DFT results

1. LuNaFr<sub>2</sub>Cl<sub>6</sub> in Fm-3m: G0W0 with spin-orbit coupling computed electronic band gap 8.20 eV
2. Be(H2PO2)2 in P41212: r²SCAN+rVV10 magnetic moment per atom 0.00 μ_B/atom
3. Fe<sub>3</sub>Ni<sub>3</sub>O<sub>8</sub> in Cm: r²SCAN+U cell volume per atom 10.5 Å3/atom
4. Re<sub>2</sub>YB<sub>2</sub> in Fddd, NM calculation: r²SCAN E<sub>form</sub> -0.32 eV atom⁻¹
5. Cu<sub>2</sub>BaLi<sub>2</sub>P<sub>2</sub> in P6<sub>3</sub>/mmc: HSE E<sub>form</sub> -0.76 eV atom⁻¹
6. La<sub>3</sub>Na<sub>5</sub>O<sub>7</sub> in I-4m2: r²SCAN+rVV10 E<sub>form</sub> -2.60 eV atom⁻¹
7. BeFe<sub>4</sub>B in P4/nbm: r²SCAN computed electronic band gap 0.00 eV
8. Cr<sub>2</sub>B<sub>3</sub> in Cmcm: GGA-PBE cell volume per atom 7.8 Å3/atom; vs measured: volume = 8.10 Å³/atom (diffraction)
9. C<sub>4</sub>N<sub>6</sub> in Cmce: r²SCAN+rVV10 cell volume per atom 13.3 Å3/atom; vs measured: volume = 14.21 Å³/atom (150 K, diffraction)
10. MoNb<sub>2</sub>Zr<sub>2</sub>B<sub>4</sub> in Immm, NM calculation: r²SCAN E<sub>form</sub> -0.69 eV atom⁻¹
11. cubic dimagnesium silicide: DD-RSH-CAM computed difference between the lowest direct and fundamental band gaps (E<sub>dir</sub> − E<sub>g</sub>) in DD-RSH-CAM 1.87 eV
12. OsO2 in I4/m: r²SCAN magnetic moment per atom 0.00 μ_B/atom
13. NiCs<sub>2</sub>As<sub>2</sub> in Immm: r²SCAN (remark: the magnetic order is undecided) magnetic moment per atom 0.00 μ_B/atom
14. Ni<sub>2</sub>AcPbO<sub>6</sub> in Fm-3m: r²SCAN cell volume per atom 11.4 Å3/atom
15. LiMgP in Fddd: LAK cell volume per atom 18.1 Å3/atom
16. Rb2CoI4 in Fd-3m: r²SCAN+U cell volume per atom 47.0 Å3/atom; vs measured: Rb2CoI4 (P21/m): volume = 43.51 Å³/atom (diffraction)
17. zirconium(IV) fluoride in I4<sub>1</sub>/amd, NM calculation: r²SCAN computed electronic band gap 6.51 eV
18. As2S3 in Cm: vdW-DF-cx E<sub>form</sub> -0.12 eV atom⁻¹; vs measured: As2S3 (orpiment, P21/c): formation enthalpy = -91.6 kJ/mol (298.15 K)
19. Ba<sub>3</sub>Ti<sub>3</sub>O<sub>12</sub>B<sub>2</sub> in P31m: r²SCAN bulk modulus B<sub>0</sub> 120 GPa
20. WMnSr<sub>2</sub>O<sub>6</sub> in I4/m: r²SCAN+U E<sub>form</sub> -2.78 eV atom⁻¹
21. ZnFe<sub>3</sub> in Pm-3m: r²SCAN energy advantage of parallel spin alignment over the best alternative arrangement 135 meV per magnetic atom
22. CeLa<sub>3</sub>O<sub>4</sub>Cl<sub>4</sub> in P4mm: r²SCAN+D3 ρ<sub>calc</sub> 5.49 g cm⁻³, energy above the convex hull of competing phases -4 meV per atom
23. molybdenum dichloride in P-1: r²SCAN+U+rVV10 ρ<sub>calc</sub> 3.67 g cm⁻³, energy above the convex hull of competing phases 181 meV per atom; vs measured: MoCl2 (Cmce): density = 3.714 g/cm³ (given as specific gravity)
24. ZnRh<sub>2</sub>Fe in Fm-3m: r²SCAN cell volume per atom 13.2 Å3/atom
25. TlKF<sub>4</sub> in I4<sub>1</sub>/a: r²SCAN ρ<sub>calc</sub> 5.62 g cm⁻³, energy above the convex hull of competing phases 52 meV per atom, atomisation energy per atom 3.44 eV atom⁻¹; vs measured: TlKF4 (P31): density = 5.65 g/cm³ (measured density)
26. FeTaCl2F6 in P4/m: r²SCAN+U magnetic moment per atom 0.00 μ_B/atom
27. In<sub>3</sub>CsAs<sub>2</sub>Te<sub>2</sub> in I-4m2: r²SCAN+rVV10 cell volume per atom 33.6 Å3/atom
28. NaLi2Cu3O6 in C2/m: r²SCAN magnetic moment per atom 0.00 μ_B/atom
29. Al<sub>2</sub>LiB<sub>2</sub> in R-3m: r²SCAN magnetic moment per atom 0.00 μ_B/atom
30. IrSeI in P2<sub>1</sub>3: optB86b-vdW E<sub>form</sub> 0.12 eV atom⁻¹
31. lithium tetrahydrogallate in Cmcm: r²SCAN ρ<sub>calc</sub> 1.98 g cm⁻³, energy above the convex hull of competing phases 15 meV per atom, atomisation energy per atom 2.44 eV atom⁻¹
32. FeLi<sub>2</sub>O<sub>3</sub> in Cc: PBE+U ρ<sub>calc</sub> 3.74 g cm⁻³